BaCaTaNbO₆ (#216) (lattice fixed to that of BaSrTaNbO₆) was studied in HISS+SOC, where its computed band gap Eg equals 0.00 eV. α-PbO2 (Pbcn) was studied in r²SCAN, where its volume equals 13.8 Å3/atom. When it is measured, the volume is 13.49 Å³/atom (diffraction). Within DFT-LDA, lead orthogermanate (Pb₂GeO₄) (#139) is found to have a 50th-percentile optical transition energy of 5.542 eV. Zn5SeTe4 (I-4) was studied in PBEsol+D3, where its ΔHf equals -0.27 eV atom⁻¹. Within r²SCAN, LaTiPt₂Ge₂ (#164) is found to have a volume of 19.2 Å3/atom. Within HSE, MgTiBr₆ (#148) is found to have a c13 of 15.24 GPa, a c33 of 56.36 GPa, a c44 of 19.39 GPa, a Poisson's ratio (Voigt–Reuss–Hill average) of 0.195, a polycrystalline longitudinal elastic wave velocity vl of 3.291 km s⁻¹ and a vt (polycrystal) of 2.026 km s⁻¹. PtNi₂Si (#119) (lattice fixed to that of PtNi₂Ga) was studied in r²SCAN, where its density of states within about 0.2 eV of the Fermi energy equals 0.688 states/eV per atom, its avg. Fermi velocity vF equals 3.603 10⁵ m/s and its largest atomic spin magnetic moment equals 0.000 μ_B. CrAu₅ (#65) (under uniaxial strain of -2.4% in the [010] direction) was studied in GGA-PBEsol, where its density of states within about 0.2 eV of the Fermi energy equals 0.430 states/eV per atom, its spin polarization around the Fermi energy equals 3.59 %, its largest atomic spin magnetic moment equals 3.362 μ_B, its total energy per atom referenced to zero strain equals 1.324 meV per atom and its applied uniaxial stress (σ > 0 for tension) equals -1.112 GPa. Within PET-OMat-S (machine-learned potential), Co₃Zn₂Si (#164) is found to have a volume of 11.4 Å3/atom. Within PET-OMat-S (machine-learned potential), zinc monosulfide (ZnS) (#186) (under biaxial strain of +3% in the (0001) plane, other dimensions fixed) is found to have a total energy per atom referenced to zero strain of 17.97 meV per atom and a mean in-plane normal stress in the tension-positive convention of 4.421 GPa. ScMn₂Sn₂ (#139) was studied in MACE-MPA-0 (machine-learned potential) (remark: not the ground state), where its ΔHf equals -0.09 eV atom⁻¹. Y₃AlTe₆ (#148) was studied in SG4, where its volume equals 30.5 Å3/atom. Within r²SCAN, BaZrPbO₅ (#15) (ε_biax = +1% in the (100) plane) is found to have a total energy per atom referenced to zero strain of 1.785 meV per atom and a mean in-plane normal stress in the tension-positive convention of 1.977 GPa. Within GGA-PBEsol, InAl₅PAs₅ (#25) is found to have a G_VRH of 37.89 GPa, a Young's modulus (Voigt–Reuss–Hill average) of 96.62 GPa, a Poisson's ratio (Voigt–Reuss–Hill average) of 0.275, a Vickers hardness HV from an empirical formula of 5.722 GPa and a polycrystalline longitudinal elastic wave velocity vl of 5.599 km s⁻¹. Within PET-OMat-S (machine-learned potential), Al4GaNP4 (Imm2) (+2% uniaxial strain along [001]) is found to have a volume of 18.8 Å3/atom. Within r²SCAN, LaCoPb (#129) (remark: doubtful; without LO-TO splitting) is found to have a maximum zone-center phonon frequency (no LO-TO splitting) of 163 cm^-1.